First-principles data

tetradymite (Bi$_{2}$Te$_{2}$S) | vdW-DF-C09 | mean atomic volume: 31 Å³ per atom; vs expt.: volume 32.29 Å³/atom (diffraction)
Au2In2BiSb (P-4m2), +3% biaxial strain in the (001) plane | SCAN+rVV10 | mean atomic volume: 25 Å³ per atom
CdN$_{6}$ (C2) | DFT (r2SCAN) | mean atomic volume: 14 Å³ per atom
CuCdMg$_{2}$S$_{4}$ (R3m) | DFT-PBEsol | mean atomic volume: 17 Å³ per atom
ordered Sn$_{0.4}$Ge$_{0.2}$Si$_{0.4}$ (R-3m), -0.8% isotropic strain within the (0001) plane | r2SCAN+SOC | mean atomic volume: 26 Å³ per atom
GaNi$_{2}$Hf$_{2}$Sb (I-42d) | DFT (r2SCAN) | mean atomic volume: 18 Å³ per atom
Cu$_{3}$Pt$_{2}$ (R-3m), -1.2% isotropic strain within the (0001) plane | MEAM (force field) | mean atomic volume: 13 Å³ per atom
SrPdCl6 (R-3) | DFT (r2SCAN) | mean atomic volume: 26 Å³ per atom
Ba$_{2}$Cs$_{2}$AsSb (P4mm) | DFT (LDA) | mean atomic volume: 45 Å³ per atom
Cs$_{4}$SiGeS$_{6}$ (Cm), pressure: 2 GPa | PET-MAD-S 1.6+D3(BJ) (machine-learned potential) | mean atomic volume: 30 Å³ per atom
Ag$_{2}$AuY$_{3}$ (P-3m1) | DFT-PBEsol | mean atomic volume: 23 Å³ per atom
ScTa2Al4 (I4/mmm) | r2SCAN+SOC | mean atomic volume: 18 Å³ per atom